Calculated properties

[r2SCAN meta-GGA] GaP (R-3m): volume = 21 Å³ per atom [experiment: GaP (F-43m): volume 20.24 Å³/atom (diffraction)]
[DFT (PBEsol)] W3Re7 (P3m1): formation energy = 0.2 eV per atom
[PW91] Al3InO6 (Cm, monoclinic), -0.5% biaxial strain in the (001) plane: mean electron effective mass = 0.34 electron masses
[DFT (PBEsol)] Al2FeMn (P4/mmm, tetragonal), -1% uniaxial strain along [100]: density of states within about 0.2 eV of the Fermi level = 0.802 states/eV per atom, mean Fermi velocity = 2.645 10⁵ m/s, spin polarisation near the Fermi level = -60.16 %, largest spin moment on one atom = 2.093 μB, energy relative to the unstrained cell = 0.785 meV/atom, uniaxial stress, positive in tension = -1.788 GPa
[vdW-DF-cx] KHgCl3 (Pm-3m) (remark: without LO-TO splitting): highest zone-center phonon frequency = 278 cm⁻¹
[DFT (PBEsol)] LiCuVO4 (Imma), -3% biaxial strain in the (010) plane (remark: doubtful): strain normal to the (010) plane = 2.294 %
[DFT (PBEsol)] CaCu3Ti4O12 (Im-3): net magnetic moment = 0.1 μB per atom
[DFT (PBEsol)] Co2RuSi6 (P-3m1, trigonal), at 5 GPa: density of states within about 0.2 eV of the Fermi level = 0.352 states/eV per atom
[r²SCAN+D3(BJ)-ATM+SOC] InGaAl2N4 (P-6m2): hole mass (harmonic mean over directions) = 0.601 m_e
[DFT (PBE)] GeSb2Se4, sheet, +1% uniaxial strain in its plane, at right angles to a shortest lattice vector (remark: doubtful): electron affinity = 4.8 eV
[PET-MAD-S 1.6 (machine-learned potential)] Y4In4AlGaN10 (Pm): formation energy = -0.9 eV per atom
[DFT (PBEsol)] Al5As4P (I-4, tetragonal), -1.5% biaxial strain in the (001) plane: calculated band gap = 1.2 eV
[PET-MAD-S 1.6 (machine-learned potential)] HfO8Ru2Ti (P2/m, monoclinic): shear modulus (Hill average) = 92.19 GPa, Young's modulus (Hill average) = 242.4 GPa, Poisson's ratio (Hill average) = 0.315, longitudinal speed of sound in a polycrystal = 6.996 km/s, transverse speed of sound in a polycrystal = 3.637 km/s, elastic Debye temperature = 544.1 K
[MACE-MPA-0 (machine-learned potential)] rock-salt ErS, +1.2% uniaxial strain along [001] (remark: not the ground state): energy relative to the unstrained cell = 1.922 meV/atom, uniaxial stress, positive in tension = 2.463 GPa
[DFT (PBE)] L12 FePt3 (Pm-3m, cubic) (remark: not the ground state): density = 17.83 g/cm³, mean distance to the nearest neighbour = 2.764 Å, lattice constant a = 3.908 Å, mean distance from the Pt site to its 12 nearest neighbours = 2.764 Å [experiment: density 18.42 g/cm³ (isoferroplatinum, calculated from X-ray cell), a = 3.87 Å]
[RPBE] AlO3Y (R-3c, rhombohedral): volume = 11 Å³ per atom [experiment: AlO3Y (P63/mmc): volume 12.34 Å³/atom (diffraction)]
[DFT (PBEsol)] Ba2CaCl6 (I4/mmm): hole mass (harmonic mean over directions) = 2.011 m_e
[r2SCAN meta-GGA] B2 AlRu, at 2 GPa: lattice constant a = 2.974 Å, density = 8.083 g/cm³, mean distance to the nearest neighbour = 2.576 Å, shortest distance from Al to its first shell of neighbours = 2.576 Å, longest distance from Al to its first shell of neighbours = 2.576 Å, change in volume = -0.879 % [experiment: AlRu (Pm-3m) at ambient pressure: a = 2.992 Å (diffraction); AlRu (CsCl type (B2), Pm-3m) at ambient pressure: density 7.87 g/cm³ (theoretical density)]
[optB88-vdW] Fe3NiP4 (Pm, monoclinic), +3% uniaxial strain along [100], other dimensions held: density of states within about 0.2 eV of the Fermi level = 0.427 states/eV per atom, energy relative to the unstrained cell = 11.51 meV/atom, uniaxial stress, positive in tension = 10.08 GPa
[r2SCAN meta-GGA] Cs2HgS (Fm-3m, cubic): formation energy = -0.9 eV per atom
[GLLB-SC] AlGaIn2O6 (R3, rhombohedral), -3% biaxial strain in the (0001) plane (remark: doubtful): hole mass (harmonic mean over directions) = 2.396 m_e
[DFT (PBE)] PtS2, two-dimensional crystal (remark: without LO-TO splitting): highest zone-center phonon frequency = 325 cm⁻¹
[PW91] HgLa2PbSi2 (Imm2, orthorhombic), +1.5% uniaxial strain along [100]: density of states within about 0.2 eV of the Fermi level = 0.371 states/eV per atom
[MACE-MPA-0+D3(BJ) (machine-learned potential)] GeMg2O6Ti (R3, rhombohedral): lowest optical phonon at the zone centre (negative if imaginary) = 186.6 cm⁻¹